ScBaNaGe2O7 in No. 2 | r2SCAN | volume per atom: 14 Å3/atom
thorium oxide sulfide in No. 129 | r2SCAN+D4 | calculated direct gap Eg^dir: 1.50 eV; vs observed: band gap = 2.22 eV (single crystal, single-crystal optical absorption)
calcium hexafluoroplatinate(IV) in No. 148, permittivity: HSE06 | an optimally tuned hybrid with spin-orbit coupling and HSE06's permittivity | calculated band gap Eg: 7.7 eV
ZnAl2S4 in P1 | r2SCAN | crystallographic density Dx: 2.81 g/cm3 | E_hull (compound itself excluded from the hull): 58 meV atom⁻¹ | atomisation energy per atom: 4.07 eV per atom; vs observed: ZnAl2S4 (wurtzite, P63mc): density = 2.727 g/cm³ (prepared at 1100 C, X-ray diffraction)
cobalt gallium germanide Co2GaGe2 in No. 164 | PBE | calculated band gap Eg: 0.0 eV
ZnSe, doped with 10^16.89 cm⁻³ N, grown at 1000 °C with anion share 0.31 | VASP (PBEsol) | base-10 logarithm of the hole concentration per cm³: 16.85 | acceptor binding energy: 0.0820 eV | log₁₀(compensating charge density/cm⁻³): 13.81 | supersaturation in energy terms: -0.387 eV
Sr2SeCl2 in No. 164 | r2SCAN+rVV10 | self-trapping energy of the hole polaron: 0.65 eV | hole polaron level above the VBM: 1.62 eV | activation energy for hole hopping: 0.29 eV
10^18.7 cm⁻³ Li-doped SnS from growth at 300 °C and anion share 0.5 | Our DFT code (r2SCAN) (remark: an upper limit) | log₁₀(compensating charge density/cm⁻³): 12
praseodymium nickel silicide PrNi2Si2 in No. 139 | r2SCAN | crystallographic density Dx: 6.59 g/cm3 | E_hull (compound itself excluded from the hull): -40 meV atom⁻¹ | electronic density of states at the Fermi level N(EF): 0.62 per eV per atom
MoS2: monolayer MoS2 with 1 Cl, 1 N and 1 H added, and 1 S removed, structure 913f02 | r2SCAN | energy relative to the starting structure: -1.64 eV
MnClF in No. 156 | r2SCAN+rVV10 | magnetization M: 0.0 μB/atom
Gd-Ru-Pd compound Gd2RuPd in No. 38 | r2SCAN | volume per atom: 22 Å3/atom